HSE06 run on Ca₃ScNSb₂ [Immm] finished: lattice constant a = 4.497 Å, lattice constant b = 4.718 Å, lattice constant c = 16.02 Å, density = 4.131 g/cm³, mean distance to the nearest neighbour = 2.613 Å, shortest distance from Ca to its first shell of neighbours = 2.359 Å
PBEsol run on CdZn3Se4 [I-42m] finished: lattice constant a = 5.754 Å, lattice constant c = 11.47 Å, density = 5.459 g/cm³, mean distance to the nearest neighbour = 2.466 Å
PBEsol run on PdNiAu₆ [I4/mmm] finished: lattice constant a = 4.031 Å, lattice constant c = 15.62 Å, density = 17.62 g/cm³, mean distance to the nearest neighbour = 2.754 Å
r²SCAN+D3(BJ) run on PdO₂F₅ [P1], +2.4% uniaxial strain along [001] finished: lattice constant a = 3.971 Å, lattice constant b = 4.741 Å, lattice constant c = 6.328 Å, density = 3.934 g/cm³, mean distance to the nearest neighbour = 1.730 Å, shortest distance from F to its first shell of neighbours = 1.900 Å
PBEsol run on lanthanum lutetium oxide (LaLuO₃) [P3m1], +0.75% uniaxial strain along [11-20] finished: lattice constant a = 3.736 Å, lattice constant c = 5.871 Å, density = 8.407 g/cm³, mean distance to the nearest neighbour = 2.267 Å, shortest distance from O to its first shell of neighbours = 2.143 Å, longest distance from O to its first shell of neighbours = 3.086 Å
PBEsol run on pyrite-type magnesium ditelluride finished: lattice constant a = 7.001 Å, density = 5.411 g/cm³, mean distance to the nearest neighbour = 2.822 Å; vs measured: a = 7.025 Å (diffraction)
PBEsol run on PtCu₃ [Pmm2], -1% uniaxial strain along [010] finished: lattice constant a = 2.753 Å, lattice constant b = 4.170 Å, lattice constant c = 4.351 Å, density = 12.82 g/cm³, mean distance to the nearest neighbour = 2.558 Å, shortest distance from Cu to its first shell of neighbours = 2.549 Å
r2SCAN run on Nb3W4Mo [I4/mmm], at 10 GPa finished: lattice constant a = 4.482 Å, lattice constant c = 25.42 Å, density = 14.44 g/cm³, mean distance to the nearest neighbour = 2.741 Å, shortest distance from Nb to its first shell of neighbours = 2.731 Å, longest distance from Nb to its first shell of neighbours = 2.765 Å
r2SCAN run on La₂CoSiGe [Cm], -0.8% uniaxial strain along [100] finished: lattice constant a = 11.07 Å, lattice constant b = 4.198 Å, lattice constant c = 10.97 Å, density = 6.406 g/cm³, mean distance to the nearest neighbour = 2.626 Å, shortest distance from Ge to its first shell of neighbours = 2.467 Å
r2SCAN run on lithium thioantimonate (Li₃SbS₄) [I4/mmm] finished: lattice constant a = 5.221 Å, lattice constant c = 10.35 Å, density = 3.189 g/cm³, mean distance to the nearest neighbour = 2.521 Å, shortest distance from Li to its first shell of neighbours = 2.587 Å, longest distance from Li to its first shell of neighbours = 2.770 Å
r2SCAN run on ZnCdHg₄S₂Se₄ [Cm], +1.5% biaxial strain in the (100) plane finished: lattice constant a = 7.217 Å, lattice constant b = 12.95 Å, lattice constant c = 7.035 Å, density = 6.873 g/cm³, mean distance to the nearest neighbour = 2.524 Å, shortest distance from S to its first shell of neighbours = 2.343 Å
r2SCAN run on Mg₃Pt₂In₂ [R3̄m] finished: lattice constant a = 4.632 Å, lattice constant c = 21.66 Å, density = 8.574 g/cm³, mean distance to the nearest neighbour = 2.714 Å
HSE06 run on Na₅HF₄ [C2/m] finished: lattice constant a = 10.95 Å, lattice constant b = 3.302 Å, lattice constant c = 8.088 Å, density = 2.505 g/cm³, mean distance to the nearest neighbour = 2.320 Å, β of the conventional cell = 119.5 °
HSE06 run on tristrontium tungstate (Sr₃WO₆) [C2/m], +2% biaxial strain in the (010) plane finished: lattice constant a = 10.32 Å, lattice constant b = 5.826 Å, lattice constant c = 6.095 Å, density = 5.899 g/cm³, mean distance to the nearest neighbour = 2.100 Å, shortest distance from W to its first shell of neighbours = 1.928 Å
r2SCAN run on Ti₃MoCo₂Si₃ [Amm2], +2% biaxial strain in the (001) plane finished: lattice constant a = 3.515 Å, lattice constant b = 10.98 Å, lattice constant c = 6.450 Å, density = 5.892 g/cm³, mean distance to the nearest neighbour = 2.432 Å, shortest distance from Co to its first shell of neighbours = 2.312 Å
r2SCAN run on Ni₇PtSn₈ [P3̄m1], -0.75% uniaxial strain along [1-100] finished: lattice constant a = 7.907 Å, lattice constant c = 5.117 Å, density = 9.271 g/cm³, mean distance to the nearest neighbour = 2.570 Å, shortest distance from Ni to its first shell of neighbours = 2.558 Å, longest distance from Ni to its first shell of neighbours = 2.664 Å